Calculated properties

We ran MACE-MPA-0 (machine-learned potential) on Ir<sub>3</sub>Rh<sub>3</sub>Al<sub>2</sub> intermetallic (Pmmm) (remark: without LO-TO splitting) and found that its highest phonon wavenumber at q = 0 (without LO–TO splitting) is 239 cm-1.
We ran PET-OMat-S (machine-learned potential) on Lu<sub>2</sub>AlSi<sub>2</sub> (lutetium aluminum silicide) (Immm) and found that its mean atomic volume is 19.3 Å³/atom. Experimentally, it has a volume of 19.07 Å³/atom (diffraction).
We ran GGA-PBEsol on HgZnSSe (R3m) (-1.5% biaxial strain in the (0001) plane) and found that its ΔE vs. the undeformed cell is 3.321 meV/atom and its average in-plane stress (tensile positive) is -1.422 GPa.
We ran DFT-LDA on Sr<sub>3</sub>PbS<sub>4</sub> (strontium lead sulfide) (P4/mmm) and found that its computed direct gap E<sub>g</sub>,dir is 1.202 eV.
We ran r²SCAN on HfTiW<sub>2</sub>C<sub>3</sub> (hafnium titanium tungsten carbide) (Cm) and found that its mean distance d<sub>avg</sub> of the 5 nearest atoms from the Hf site is 2.255 angstrom.
We ran GGA-PBEsol on Au<sub>2</sub>In intermetallic (P6<sub>3</sub>/mmc) and found that its density of states within about 0.2 eV of the Fermi energy is 0.247 states/eV per atom.
When Mg<sub>2</sub>Ga intermetallic (C2/m) is calculated with GGA-PBEsol, the density of states within about 0.2 eV of the Fermi energy is 0.351 states/eV per atom and the energy difference ΔE with respect to the P-62c phase is 60.62 meV/atom.
We ran r²SCAN on Ca<sub>6</sub>Cd<sub>2</sub>N (calcium cadmium nitride) (Fm-3m) (-1% isotropic strain within the (111) plane) and found that its density of states within about 0.2 eV of the Fermi energy is 0.720 states/eV per atom, its ΔE vs. the undeformed cell is 1.346 meV/atom and its average in-plane stress (tensile positive) is -0.771 GPa.
We ran MACE-MPA-0 (machine-learned potential) on NiCu2Sn4 (R-3m) (-3% biaxial strain in the (0001) plane) and found that its ΔE vs. the undeformed cell is 12.33 meV/atom and its average in-plane stress (tensile positive) is -3.172 GPa.
When BaEuAg<sub>2</sub>Cu<sub>2</sub>Ge<sub>4</sub> (C222) is calculated with SevenNet-0 (machine-learned potential), the shear modulus (VRH average) is 18.05 GPa, the VRH Young's modulus is 49.53 GPa, the polycrystalline Poisson's ratio ν (Hill average) is 0.372, the polycrystalline longitudinal elastic wave velocity v<sub>l</sub> is 3.473 km/s, the v<sub>t</sub> (polycrystal) is 1.570 km/s and the θ<sub>D</sub> from the mean sound velocity is 191.3 K.
When MgIrCuZn intermetallic (Pmmm) is calculated with SevenNet-l3i5 (machine-learned potential) (remark: doubtful: it relaxed to a cell whose proportions differ from the given one's by over 8%; without LO-TO splitting), the highest phonon wavenumber at q = 0 (without LO–TO splitting) is 298 cm-1.
We ran DFT-LDA on MoPt<sub>5</sub>Cu<sub>4</sub> intermetallic (P4/mmm) and found that its density of states within about 0.2 eV of the Fermi energy is 0.785 states/eV per atom.